compound	space group	case	theory	remark	result	lab value
Be3ZnSeTe3	Pm	+1% biaxial strain in the (100) plane	GGA-PBEsol	-	computed lowest direct bandgap 1.476 eV	-
Ca-Sn compound CaSn2	Cmcm	-	MACE-MPA-0 (machine-learned potential)	without LO-TO splitting	highest Γ-point phonon frequency 185 cm-1	-
GaAl6BN8	F-43m	at 6 GPa	HSE	-	computed lowest direct bandgap 4.508 eV	-
NaYS2	R-3m	-	r²SCAN	-	volumetric mass density 3.226 g/cm³; average nearest-neighbor distance 2.790 Å; unit cell dimension a 3.976 Å; c-axis length 19.86 Å; average distance from the Na site to its 6 nearest neighbors 2.915 Å	a = 3.96 Å (X-ray diffraction)
indium monosulfide (InS)	Pnnm	-0.5% biaxial strain in the (100) plane	r2SCAN+rVV10	-	E_strained − E_unstrained 0.233 meV/atom; average in-plane stress (tensile positive) -0.316 GPa	-
Ti-Ir-Rh-Cu compound TiIrRhCu	Pmmm	-	HSE	doubtful: it includes the strain energy of another functional's geometry	formation energy per atom -0.6 eV per atom	-
lithium magnesium chloride (Li2MgCl4)	Cmmm	-	r²SCAN	-	average volume per atom 20 Å3/atom	-
ordered Cd0.25Hg0.75Te	Amm2	+3.6% shear strain between [001] and [100]	r²SCAN	-	lowest zone-center optical phonon frequency (negative if imaginary) 16.58 cm-1	-
gold tin antimonide (Au3SnSb2)	Fmmm	-	HSE	-	density of states within about 0.4 eV of the Fermi energy 0.386 states/eV per atom	-
hexagonal titanium diboride	-	+2.4% biaxial strain in the (10-10) plane, other dimensions held	r²SCAN	-	lowest zone-center optical phonon frequency (negative if imaginary) 471.3 cm-1	-
Co-Pd-Ag-In compound CoPdAgIn	Pmmm	+3% shear strain between [001] and [010]	GGA-PBEsol	doubtful: it relaxed to a cell whose proportions differ from the given one's by over 8%	density of states within about 0.2 eV of the Fermi energy 0.950 states/eV per atom; ⟨vF⟩ 1.975 10⁵ m/s; spin polarization around the Fermi energy -73.48 %; largest local spin magnetic moment μ_spin 1.208 μ_B; E_strained − E_unstrained 2.390 meV/atom; τ 1.657 GPa	-
Ba4RhAsBrCl	P2/m	-	r²SCAN	without LO-TO splitting	highest Γ-point phonon frequency 153 cm-1	-